First-principles data

1. gallium vanadate (I-4): PBEsol+U cell volume per atom 19.6 Å³ per atom
2. CrNi (P4/mmm): SOGGA11 cell volume per atom 11.8 Å³ per atom
3. TaMoS<sub>3</sub>Te (P3m1), biaxially strained by +1% in the (0001) plane: r2SCAN+D3(BJ) cell volume per atom 20.7 Å³ per atom
4. ZrSe (P63mc): rev-vdW-DF2 cell volume per atom 23.6 Å³ per atom
5. Hf<sub>2</sub>AuB<sub>2</sub> (Cmmm): PET-OMAD-S (machine-learned potential) cell volume per atom 13.5 Å³ per atom
6. MgNiO<sub>2</sub> (Pmmm), under uniaxial strain of -1.5% in the [001] direction: hybrid DFT (HSE06) cell volume per atom 9.1 Å³ per atom
7. Cd<sub>2</sub>Zn<sub>2</sub>S<sub>3</sub>Te (R3m): optB88-vdW cell volume per atom 25.4 Å³ per atom
8. BiScS<sub>3</sub> (P2<sub>1</sub>/m): MACE-MPA-0 (machine-learned potential) cell volume per atom 26.0 Å³ per atom
9. ordered In<sub>0.5</sub>Ga<sub>0.5</sub>As (R3m): r2SCAN+D3(BJ)-ATM cell volume per atom 25.3 Å³ per atom
10. RhCuAl<sub>6</sub> (Cmmm): DFT (PBEsol) cell volume per atom 14.8 Å³ per atom
11. Na2ZrCl6 (R-3): r2SCAN+D3(BJ) cell volume per atom 25.6 Å³ per atom
12. Y2NS (R3m): r2SCAN+SOC cell volume per atom 17.9 Å³ per atom
13. ScIn<sub>3</sub>Bi<sub>2</sub>O<sub>4</sub> (Amm2): DFT (r2SCAN) cell volume per atom 18.8 Å³ per atom
14. Ce<sub>3</sub>AlN (Pm-3m): DFT (r2SCAN) (remark: doubtful) cell volume per atom 23.8 Å³ per atom
15. Ba<sub>2</sub>H<sub>2</sub>BrCl<sub>3</sub> (Pm): DFT (r2SCAN) cell volume per atom 26.1 Å³ per atom
16. magnesium silicide (P6<sub>3</sub>/mmc): DFT (PBEsol) cell volume per atom 19.2 Å³ per atom [lab value: Mg2Si (Fm-3m): volume 21.22 Å³/atom (diffraction)]